First-principles data

Formula  Symmetry  Case  lab value  Method  Remark  Result
DyPd2In  Fm-3m  -  volume 18.97 Å³/atom (diffraction)  SevenNet-0 (machine-learned potential)  -  volume 19.7 Å³/atom
trigonal AlCu<sub>2</sub>  P-3m1  -  AlCu2 (γ): formation enthalpy -68.9 kJ/mol  LDA  doubtful: it includes the strain energy of another functional's geometry  formation energy -0.23 eV/atom
monoclinic In<sub>2</sub>Mg<sub>4</sub>LiNaSe<sub>8</sub>  Pm  -  -  r²SCAN  -  volume 27.2 Å³/atom
monoclinic IrPTe  P2<sub>1</sub>/c  -  -  PBEsol  -  calculated smallest direct gap 0.976 eV
hexagonal Cr<sub>3</sub>Ta<sub>4</sub>  P6/mmm  -  -  MS-B86bl  -  density of states within about 0.4 eV of the Fermi level 0.832 states/eV per atom
monoclinic Mo<sub>8</sub>VTaSi<sub>6</sub>  C2  neutral vanadium antisite on the silicon site (next to 8 Mo and 2 Si), supercell of 32 atoms  -  HISS  -  density of states within about 0.4 eV of the Fermi level 0.482 states/eV per atom
monoclinic NiPdTa<sub>2</sub>Si<sub>4</sub>  Pm  -  -  GAM  -  density of states within about 0.4 eV of the Fermi level 0.423 states/eV per atom
monoclinic TlRbO(110) slab  C2/m  thickness t = 10.6 Å  -  r²SCAN  -  calculated smallest direct gap 1.959 eV